Computed values

Compound & Symmetry & System & Theory & Remark & Theoretical smallest direct gap [eV] & measured \\
\hline
ordered Cd$_{0.2}$Zn$_{0.8}$Se$_{0.4}$Te$_{0.6}$(010) slab & #8 & 6.3 Å slab & HISS & - & 2.893 & - \\
HgTeSe2 & C2/m & sheet, 5 layers & HSE06+D3 & - & 1.193 & - \\
ordered Sn$_{0.5}$Ge$_{0.5}$S$_{0.5}$Se$_{1.5}$ & #11 & 2D sheet, 1L & r²SCAN+D3(BJ)-ATM & - & 0.700 & - \\
Mg$_{2}$ZnN$_{2}$(110) slab & #139 & 13.3 Å slab & HSE03 & - & 1.635 & - \\
CuAsSe$_{2}$ & #62 & - & DFT-LDA & - & 0.304 & - \\
Cu$_{2}$HgSiS$_{2}$Se$_{2}$ & #42 & - & DFT (r2SCAN) & - & 0.535 & - \\
MgPb$_{4}$S$_{4}$Se(010) slab & #12 & 8.2 Å slab & hybrid DFT (HSE06) & - & 2.305 & - \\
PbSnSe2 & Cmmm & - & HISS & - & 0.228 & - \\
LiPoO2Br & P21/m & (010) surface, 8.2 Å film & hybrid DFT (HSE06) & - & 3.866 & - \\
Si(010) slab & #11 & film thickness: 7.7 Å, termination: H & N12-SX & - & 2.883 & bulk Si (Fd-3m): smallest direct gap 3.48 eV \\
ordered K$_{0.4}$Li$_{0.6}$Br(010) slab & #12 & 8.4 Å slab & DFT (PBEsol) & - & 4.250 & - \\
LiMgN & F-43m & (110) surface, 8.8 Å film & sX-LDA & - & 1.946 & bulk LiMgN (alloy, Fm-3m): band gap 3.2 eV (photoacoustic spectroscopy) \\
SrSbS$_{2}$I(110) slab & #11 & 8.4 Å slab & HISS & doubtful: the cells may differ in a second way, such as a distortion that only some of them made, so their differences needn't come from the stated change & 3.332 & - \\
Pb4SnS5 & I4/m & (110) surface, 6.6 Å film & EV93 & - & 1.194 & - \\
RbBS$_{2}$ & #167 & - & hybrid DFT (HSE06) & - & 3.887 & - \\
La4N2O3 & C2/m & (010) surface, 5.5 Å film & HSE12 & - & 2.098 & - \\
BaSrCdAs$_{2}$(100) slab & #36 & 4.5 Å slab & hybrid DFT (HSE06) & - & 1.357 & - \\
ordered In$_{0.6}$Al$_{0.4}$P$_{0.2}$As$_{0.8}$ & #44 & - & N12-SX & - & 1.553 & - \\
BeZnTe$_{2}$(110) slab & #122 & 4.1 Å slab & hybrid DFT (HSE06) & - & 3.478 & - \\
KInSbH & R3m & (11-20) surface, 9.1 Å film & hybrid DFT (HSE06) & - & 1.783 & - \\
CdSn$_{3}$Se$_{4}$(10-10) slab & #166 & 6.0 Å slab & hybrid DFT (HSE06) & - & 0.648 & - \\
ordered Ba$_{0.5}$Sr$_{0.5}$Te(11-20) slab & #166 & 9.6 Å slab & r²SCAN+D3(BJ) & - & 2.147 & - \\
KTl$_{2}$Br$_{3}$ & #71 & - & DFT (PBEsol) & - & 2.683 & - \\
KNa$_{2}$P(100) slab & #59 & 14.7 Å slab & GW (G₀W₀@r²SCAN) & - & 1.204 & - \\
Sc2Zr2O7 & C2/m & (010) surface, 8.9 Å film & hybrid DFT (HSE06) & - & 5.559 & - \\
InSb3S6 & Cmc21 & sheet, 2 layers & TASK & - & 2.240 & - \\
Sr$_{2}$SiO$_{4}$(010) slab & #70 & 7.6 Å slab & GW (G₀W₀@r²SCAN) & - & 4.880 & - \\
Sn3O4 & Pbam & (100) surface, 14.6 Å film & vdW-DF-C09 & - & 1.038 & - \\
Ca$_{5}$ZnO$_{6}$ & #12 & - & DFT (PBEsol) & - & 3.505 & - \\
CsIF(110) slab & #139 & 6.2 Å slab & hybrid DFT (HSE06) & - & 3.456 & - \\
CsAcTe$_{2}$(11-20) slab & #166 & 4.8 Å slab & hybrid DFT (HSE06) & - & 3.052 & - \\
ordered Hg$_{0.2}$Zn$_{0.8}$S$_{0.4}$Te$_{0.6}$(010) slab & #8 & 8.3 Å slab & vdW-DF3-opt1 & - & 1.478 & - \\